Calculated properties

[PBE+D3] Bi2O2S in I4/mmm, (100) surface, 7.6 Å film: electron affinity = 3.54 eV
[PBEsol] Al2Ga3InN6 in Cm, neutral N-site vacancy (next to 2 Al and 2 Ga), 36-atom simulation cell: mean outward shift of the defect site's first shell of neighbours = -0.006 Å, largest shift of a host atom = 0.177 Å
[LDA] Mg2GaVP4 in I-4, neutral V-on-Mg antisite (site 1 of 2), 32-atom cell: net spin moment of the cell = 2.926 μB, largest spin moment on one atom = 1.856 μB
[LAK] HfSnS3Se in P3m1, neutral Se interstitial, 24-atom cell: theoretical gap between filled and empty levels = 0.000 eV
[PBEsol] NbSiC2 in P6_3mc, (11-20) facet, 8.0 Å thick film: theoretical band gap = 0.00 eV
[PBEsol] In6TeSe3S2, I dopant on a S site in a sheet, on 1 of 6 sublattice sites: lattice constant a = 7.001 Å, height between the outermost atoms = 5.639 Å, mean distance from the doped site to its 3 nearest neighbours = 2.991 Å, change in area per atom = 2.434 %
[PBE] β-Ge3N4 in P6_3/m, (0001) facet, 6.2 Å thick film: ionization energy = 6.21 eV
[PBEsol] β-AlF3: lattice constant a = 6.982 Å, lattice constant b = 12.05 Å, lattice constant c = 7.160 Å; vs experimental value: a = 6.931, b = 12.002, c = 7.134 Å (diffraction, on the paper's own axes)
[r2SCAN] VTaO5 in Pmn2_1: volume = 12.9 Å³/atom; vs experimental value: VTaO5 (Pnma): volume = 16.19 Å³/atom (diffraction)
[HSE06] trigonal Te in P3221, (0001) surface, 11.9 Å film: electron affinity = 4.98 eV; vs experimental value: Te (P3121): electron affinity = 4.6 eV
[PBE] Nb3WO8 in C2/m (remark: doubtful: it includes the strain energy of another functional's geometry): formation energy = -2.33 eV/atom
[PBE] ordered Hf0.75Zr0.25N in Cm, neutral Hf-site vacancy (site 1 of 2), 40-atom simulation cell: mean outward shift of the defect site's first shell of neighbours = 0.110 Å, largest shift of a host atom = 0.120 Å
[SCAN] alpha-SnSe in Pnma, sheet, 2 layers: ionization energy = 4.49 eV; vs experimental value: SnSe (orthorhombic (GeS-type, Pnma)): ionisation energy = 4.92 eV ((100) face, XPS secondary cut-off)
[PBE0@PBE] nitratine (NaNO3) in R-3c, neutral N interstitial, 30-atom cell (remark: doubtful): theoretical widest gap near the Fermi level = 3.223 eV
[PBEsol] Al3Sb2P in Cmc2_1, (110) facet, 12.5 Å thick film: ionization energy = 5.17 eV
[PBE] BaSr2PbO in P4/mmm: bulk modulus = 39 GPa